Calculated properties

Sr13Cu2S5 in P3m1, trigonal by r²SCAN => volume 36.8 Å³ per atom
Mg2PbAs2 in P-3m1, trigonal by HSE06 => theoretical band gap 0.88 eV
FeVMoO7 in P-1, triclinic by PBE => energy of formation -1.92 eV per atom
Y2CrVO8 in F222, orthorhombic by r2SCAN+U => swelling on filling with Li 3.4 %, mean voltage on filling with Li 2.40 V, mean binding energy of Li in the voids 2.40 eV per atom, energy above rivals once filled with Li 73 meV per atom, mean voltage of filling it with Li 2.40 V
Tl2HfBr6 in Fm-3m, cubic by r2SCAN+rVV10 => density 6.28 g/cm³, energy above competing phases 11 meV/atom, cohesive energy 3.60 eV/atom
Sr2GaTaO6 in I4/m, tetragonal by DD-r2SCANH with spin-orbit coupling => excess of the least direct gap over the band gap by DD-r2SCANH 0.00 eV
Ti5MoSi4 in P4/m by r²SCAN => shear modulus 114.3 GPa, Young's modulus 279 GPa
KLiMn2As2 in P4/nmm by r²SCAN => density 3.95 g/cm³, cohesive energy 3.14 eV/atom
Rb2CuTaS4 in Fddd, orthorhombic by r2SCAN+rVV10 => energy of formation -1.27 eV per atom
Cs2FeO(SO4)F in P21/m, monoclinic by r2SCAN+U => volume 18.1 Å³ per atom
KCo4O8 in I4/m, tetragonal by r²SCAN => states at Fermi level 0.173 per eV per atom
LiCeMn4 in F222, orthorhombic by r²SCAN => volume 19.4 Å³ per atom
KBaAg4 in P6/mmm by r²SCAN => shear modulus 13 GPa, Young's modulus 33 GPa
AgFeOBr2 in P21/c, monoclinic by HSE06 => band gap by HSE06 0.86 eV
RhVCl6 in Fdd2, orthorhombic by PBE => net moment 0.00 μB per atom
NaCa4(BO3)3 in Ama2, orthorhombic by r²SCAN => volume 11.4 Å³ per atom [lab value: volume 11.50 Å³/atom (295 K, diffraction)]
(CH5N)(S6)2 in P1, triclinic by rev-vdW-DF2 => volume 18.1 Å³ per atom
Cs2MnI4 in P21/m by r2SCAN+U+rVV10 => energy of formation -1.41 eV per atom
CoBeP in F-43m, cubic by r²SCAN => energy of formation -0.21 eV per atom
Zr3Pt2Al in Fd-3m, cubic by r²SCAN => energy of formation -0.93 eV per atom
Fe5V3O12 in R3 by r2SCAN+U => volume 10.1 Å³ per atom
USbTe in P4/nmm, tetragonal by PBE => net moment 0.87 μB per atom [lab value: saturation moment per atom 0.6433 μB (2 K, vibrating-sample magnetometry)]
Pt2RhSi in C2/m, monoclinic by r²SCAN => net moment 0.00 μB per atom
NaOH in P63/mcm by r²SCAN => energy of formation -1.41 eV per atom [lab value: NaOH (Cmcm): formation enthalpy -427 kJ/mol (298 K)]
LuAlO3 in Cmcm, orthorhombic by PBE => net moment 0.00 μB per atom
Sr3V2Re2O12 in P4mm, tetragonal by r2SCAN+U => density 6.64 g/cm³, states at Fermi level 0.401 per eV per atom
KPtTe in Pmma, orthorhombic by r2SCAN+rVV10 => energy of formation -0.56 eV per atom
BaFe2O4 in C2, monoclinic by r2SCAN+U => largest atomic moment 3.66 μB, magnetisation 0.00 T, lead of parallel spins over the best other order -314 meV per magnetic atom [lab value: BaFe2O4 (gamma, stuffed tridymite, orthorhombic Cmc2_1, Cmc21): ordered moment 3.74 μB (for Fe, 300 K, neutron powder diffraction)]
ZrVS2 in P63/mmc, hexagonal by r²SCAN => density 5.11 g/cm³, cohesive energy 5.62 eV/atom, states at Fermi level 0.12 per eV per atom
Ba2PCl in R-3m, rhombohedral by HSEsol => net moment 0.00 μB per atom
CaAl2ThO6 in R32 by r²SCAN => energy of formation -3.56 eV per atom
Ba8Mn13Pd3O40 in P2/m, monoclinic, gap: HSE06, wavelength: 589, thickness: 500 by r2SCAN+U with independent particles and HSE06's gap, at long wavelengths => long-wave refractive index by independent particles 2.29, long-wave birefringence by independent particles 0.201